Calculated properties

Mn8 Sn1 in No. 139 was studied in hybrid DFT (HSE06), where its average DOS within approximately ±0.2 eV of the Fermi level equals 0.453 states/eV per atom. Al3 B2 P5 in No. 119 was studied in hybrid DFT (HSE06), where its computed minimum vertical band gap equals 1.358 eV and its orientationally averaged effective hole mass (harmonic average) equals 0.381 m₀. Ir3 O8 Ta1 in No. 148 was studied in hybrid DFT (HSE06), where its average DOS within approximately ±0.4 eV of the Fermi level equals 0.257 states/eV per atom. Within DFT (r2SCAN), Al3 Co2 Ta1 in No. 123 is found to have an a of 2.832 Å, a c-axis lattice parameter of 9.699 Å, a density of 8.109 g/cm3 and a mean nearest-neighbour distance of 2.509 Å. Cu2 Mn1 Se4 Y1 in No. 121 was studied in DFT-PBEsol, where its average volume per atom equals 23.4 Å³/atom. Ni1 Ru3 in No. 25 was studied in MACE-MPA-0 (machine-learned potential) (remark: without LO-TO splitting), where its maximum zone-center phonon frequency (no LO-TO splitting) equals 203 1/cm. Within DFT (r2SCAN), Lu6Cu2ZnAg3 in I4mm is found to have a bulk modulus K of 81 GPa. Ga1 S1 Te1 Tl1 in No. 156 was studied in r2SCAN+rVV10, where its average DOS within approximately ±0.2 eV of the Fermi level equals 0.084 states/eV per atom. Within rev-vdW-DF2, Bi2 Sb1 Te3 in No. 164 is found to have an enthalpy of formation of -0.18 eV atom⁻¹. N6 Sb4 Se1 in No. 58 was studied in DFT (r2SCAN), where its bulk modulus K equals 33 GPa. Ba2 Ge1 Zn2 in No. 15 (fixed Ba2Zn2Sn cell) was studied in DFT-PBEsol, where its computed energy gap equals 0.00 eV. Ti in No. 166 (under uniaxial strain of +1.6% in the [1-100] direction) was studied in GFN1-xTB (tight binding), where its average volume per atom equals 18.4 Å³/atom. In the lab, unstrained Ti (P63/mmc) shows a volume of 17.66 Å³/atom (diffraction). ordered Sc0.25In0.75N in No. 215 was studied in hybrid DFT (HSE06), where its VRH Poisson's ratio equals 0.334, its isotropic aggregate V_P equals 5.989 km s⁻¹, its aggregate shear-wave velocity V_S equals 2.992 km s⁻¹ and its Debye temperature derived from elastic moduli equals 403.2 K. Cr8 Nb3 Zn1 in No. 156 was studied in PET-OMat-S (machine-learned potential), where its average volume per atom equals 13.7 Å³/atom. Within MN12-SX, Ag1 Cu1 Mg3 Rh1 Y3 in No. 174 (remark: doubtful) is found to have an average DOS within approximately ±0.2 eV of the Fermi level of 0.677 states/eV per atom. Ni3 Ta1 in No. 221 was studied in DFT (r2SCAN), where its enthalpy of formation equals -0.16 eV atom⁻¹. Cu2 Dy1 Si2 in No. 139 was studied in PBEsol+SOC, where its largest local spin magnetic moment μ_spin equals 4.565 μ_B. When Cu2 Dy1 Si2 (I4/mmm) is measured, the ordered moment is 8.2 μB (for Dy, neutron powder diffraction). Within MS2, Al1 Ga2 P1 Se3 in No. 8 (remark: doubtful: it includes the strain energy of another functional's geometry) is found to have an enthalpy of formation of -0.65 eV atom⁻¹. Within hybrid DFT (HSE06), Ir6Al5Si in Cmmm is found to have a computed energy gap of 0.00 eV. Within M06-SX, Bi4 Br1 Cl1 La2 O8 in No. 139 is found to have a computed minimum vertical band gap of 3.147 eV. Within DFT-PBEsol, Ga2 U1 in No. 191 (remark: doubtful: the cell's symmetry or starting geometry may have kept it from a lower structure) is found to have a lowest ω_opt(Γ) (< 0 if imaginary) of 111.2 1/cm. Within hybrid DFT (HSE06), Cd5 Mg2 S1 Te6 in No. 8 is found to have a computed minimum vertical band gap of 1.772 eV. Within mBEEF, Ag1 Bi2 F8 in No. 12 (remark: doubtful: it includes the strain energy of another functional's geometry) is found to have an enthalpy of formation of -2.13 eV atom⁻¹. Within HSE12s, Cd1 S2 Se2 Zn3 in No. 25 is found to have an aggregate shear-wave velocity V_S of 2.379 km s⁻¹ and a Debye temperature derived from elastic moduli of 279.5 K. In1 La1 O4 Rb2 in No. 10 was studied in vdW-DF-cx, where its orientationally averaged effective hole mass (harmonic average) equals 1.440 m₀. Within r2SCAN+rVV10, C8H6N2O2S4 in No. 2 is found to have an orientationally averaged effective hole mass (harmonic average) of 0.764 m₀. ScNbCN in P-6m2 was studied in DFT (r2SCAN), where its a equals 3.130 Å, its c-axis lattice parameter equals 10.70 Å, its density equals 5.999 g/cm3 and its mean nearest-neighbour distance equals 2.238 Å. Within BEEF-vdW, Ga1 Hf4 N2 Zn1 in No. 187 (under uniaxial strain of +2% in the [11-20] direction) is found to have a computed energy gap of 0.00 eV. Fe3 Pd1 in No. 71 was studied in MACE-MPA-0 (machine-learned potential), where its lowest ω_opt(Γ) (< 0 if imaginary) equals 107.5 1/cm. A two-dimensional crystal of In1 Si1 Te3 (strained -1.5% along both in-plane axes) was studied in TASK, where its orientationally averaged effective hole mass (harmonic average) equals 0.349 m₀. Within rSCAN, ordered TiSe1.5Te0.5 in No. 187 (under uniaxial strain of +1.2% in the [0001] direction) is found to have an average DOS within approximately ±0.4 eV of the Fermi level of 0.553 states/eV per atom. Within DFT (r2SCAN), Ca4 Ge1 Se6 Sn1 in No. 12 (remark: doubtful) is found to have an orientationally averaged effective hole mass (harmonic average) of 0.351 m₀.